C8H18N4O5 (C2): theory against experiment

Volume
- calculated, r2SCAN+rVV10: 7.92 Å³/atom
- measured: 8.28 Å³/atom (122 K, diffraction)